Formula	Symmetry	Theory	Formation energy [eV per atom]	expt.
HfZrO₄ (HZO)	P2₁2₁2	r2SCAN	-3.74	-
Zr₂PCl₂	P-3m1	r²SCAN+rVV10	-1.85	-
SnSb₄Te₇	P-3m1	r²SCAN+rVV10	-0.16	formation enthalpy = -202.4 kJ/mol (powder, 298 K, EMF of concentration cells)
Mg₂SbN	P6₃/mmc	r²SCAN+rVV10	-0.70	-
Cs₂Br₃Cl₃	P2₁/m	r²SCAN+rVV10	-1.28	-
Ba₃SiO	Pnma	HSE06	-1.27	-
PtSeS	P3m1	r²SCAN+rVV10	-0.43	-
Bi2InS4	R-3m	r2SCAN	-0.41	-